Simulation summary

CdZnSnGeO6 (space group R3); MACE-MPA-0 (machine-learned potential); volume per atom: 11.9 A^3/atom
tetragonal ordered HfSn0.5Si0.5O4 (space group I-4m2), -1% biaxial strain in the (100) plane; DFT-PBE; volume per atom: 12.0 A^3/atom
orthorhombic calcium orthostannate (space group Pbam), -1.5% uniaxial strain along [001]; PBE+D3; volume per atom: 13.3 A^3/atom [measured: unstrained Ca2SnO4 (Pbam): volume = 13.02 Å³/atom (diffraction)]
AlB2N3 (space group Cmc21), at 12 GPa; optB88-vdW; volume per atom: 7.0 A^3/atom
beta-antimony tetroxide; DFT-PBE; volume per atom: 13.7 A^3/atom [measured: volume = 12.66 Å³/atom (diffraction)]
monoclinic ordered Sn0.4Ge0.6Te (space group C2/m); MACE-MPA-0 (machine-learned potential); volume per atom: 29.2 A^3/atom
cubic In6PtGe2O9 (space group Fm-3m), +0.5% biaxial strain in the (001) plane; SevenNet-l3i5 (machine-learned potential); volume per atom: 15.0 A^3/atom [measured: unstrained In6PtGe2O9 (Fm-3m): volume = 14.14 Å³/atom (293 K, diffraction)]
orthorhombic HAuO2 (space group Pmn21), at 10 GPa; PET-OMat-S (machine-learned potential); volume per atom: 9.7 A^3/atom
tetragonal germanium (space group I4/mmm); SevenNet-0 (machine-learned potential); volume per atom: 25.2 A^3/atom [measured: Ge (Fd-3m): volume = 22.63 Å³/atom (diffraction)]
ferrite (iron); DFT (LDA); volume per atom: 10.6 A^3/atom [measured: volume = 11.84 Å³/atom (diffraction)]
BaRuO2Se (space group P4/mmm), at 15 GPa; DFT-PBE; volume per atom: 15.8 A^3/atom
TiSe2 (space group P42/nmc); DFT-PBEsol; volume per atom: 20.6 A^3/atom [measured: TiSe2 (P-3m1): volume = 21.80 Å³/atom (diffraction)]
Cs2PbSnIBr5 (space group Pmmm); MACE-MPA-0 (machine-learned potential); volume per atom: 44.0 A^3/atom
HfWN2 (space group P-6m2); vdW-DF-cx; volume per atom: 10.8 A^3/atom
HgCaOSe (space group P3m1); DFT-PBEsol; volume per atom: 23.1 A^3/atom
anti-Ruddlesden-Popper Ca4P2O, +2.25% biaxial strain in the (110) plane; PET-OMAD-S (machine-learned potential); volume per atom: 21.8 A^3/atom
HfZr2Ta5Si4 (space group Cmm2); DFT-PBEsol; volume per atom: 16.7 A^3/atom
trigonal InGaBSb3 (space group P3m1); PET-OMAD-S (machine-learned potential); volume per atom: 26.5 A^3/atom
rhombohedral AgLi3Se2 (space group R-3m); DFT-PBE; volume per atom: 18.2 A^3/atom
trigonal ordered Sn0.25Ge0.75 (space group P3m1), -0.8% biaxial strain in the (0001) plane; DFT (LDA); volume per atom: 24.2 A^3/atom
HfGeSi4O12 (space group C2), at 3 GPa; PET-OMAD-S+D3(BJ) (machine-learned potential); volume per atom: 12.2 A^3/atom
trigonal ordered MoS1.5Te0.5 (space group P3m1), -1% uniaxial strain along [11-20]; DFT (LDA); volume per atom: 18.5 A^3/atom
orthorhombic ordered In0.5Ga0.5Te (space group I222), +1% biaxial strain in the (010) plane; DFT-PBE; volume per atom: 31.6 A^3/atom
cubic niobium nitride (space group Fm-3m), at 10 GPa; revTPSS; volume per atom: 10.6 A^3/atom [measured: NbN (Fm-3m) at ambient pressure: volume = 10.52 Å³/atom (diffraction)]